Simulation summary

Task: estimate the DFT (PBE) result for ScInGa2O6 (P3m1, No. 156) (2 GPa).
Answer: volume 11.9 Å³ per atom

Task: estimate the PBE+U result for Eu2Cu12P7 (P-3, No. 147).
Answer: volume 14.7 Å³ per atom

Q: What does r2SCAN meta-GGA give for ordered Si0.5Ge2.5Sb4 (Pm, No. 6)?
A: The volume is 33.6 Å³ per atom.

Q: What does PET-OMAD-S (machine-learned potential) give for ZrWN2 (P-6m2, No. 187)?
A: The volume is 10.8 Å³ per atom.

Task: estimate the revPBE result for BaSi (Cmcm, No. 63).
Answer: volume 32.6 Å³ per atom
In the lab, it shows a volume of 30.97 Å³/atom (diffraction).

Q: What does DFT (PBEsol) give for rock-salt ZrC?
A: The volume is 12.8 Å³ per atom.
In experiments on ZrC (Fm-3m), the volume is 12.98 Å³/atom (298 K, diffraction).

Q: What does DFT (PBEsol) give for In3GaO6 (R3) (-1% biaxial strain in the (0001) plane)?
A: The volume is 11.8 Å³ per atom.

Task: estimate the SevenNet-0 (machine-learned potential) result for Ca2TiPbO6 (P4/mmm, No. 123).
Answer: volume 13.5 Å³ per atom

Task: estimate the PET-MAD-S 1.6 (machine-learned potential) result for ordered Zr0.5Ti0.5TaSi (Amm2, No. 38) (12 GPa).
Answer: volume 15.5 Å³ per atom

Task: estimate the r2SCAN+rVV10 result for WAs (I4_1md, No. 109).
Answer: volume 16.1 Å³ per atom

Q: What does PET-OMat-S (machine-learned potential) give for Ti3Mo2Cu5 (P3m1, No. 156) (5 GPa)?
A: The volume is 13.9 Å³ per atom.

Task: estimate the DFT-LDA result for h-BN (under uniaxial strain of +3% in the [1-100] direction).
Answer: volume 8.8 Å³ per atom
As measured, unstrained BN (P63/mmc) has a volume of 9.04 Å³/atom (diffraction).

Task: estimate the PBE+D3(BJ) result for AsPSe3 (C2/m, No. 12).
Answer: volume 21.8 Å³ per atom

Task: estimate the DFT (PBE) result for ordered W0.5Mo0.5O3 (Cmm2, No. 35) (optimized from Cmm2 structure 1).
Answer: volume 14.4 Å³ per atom

Q: What does PET-OMat-S (machine-learned potential) give for Li4TaRh3O8 (R-3m, No. 166)?
A: The volume is 10.0 Å³ per atom.

Task: estimate the PET-OMAD-S (machine-learned potential) result for LiAs (P2_12_12_1, No. 19) (3 GPa).
Answer: volume 16.2 Å³ per atom
Experiment gives LiAs (P21/c) at ambient pressure a volume of 18.01 Å³/atom (diffraction).